Within r2SCAN+U, Mo31SbO48 (R3) is found to have a largest site-resolved magnetic moment of 1.73 μB and a magnetization of 0.04 T.

ordered Hf₀.₅Zr₀.₅W₂ (F-43m, cubic) was studied in r2SCAN, where its shear modulus of elasticity equals 98 GPa and its modulus of elasticity equals 256 GPa.

Within r2SCAN+U, CaNiSi₂O₆ (C2/c, monoclinic) is found to have an atomic volume of 10.9 A^3/atom. Measurements on CaNiSi2O6 (C2/c) find a volume of 10.89 Å³/atom (diffraction).

copper(I) hexafluoroantimonate (Fm-3m, cubic) was studied in r2SCAN, where its formation energy per atom equals -2.18 eV atom⁻¹.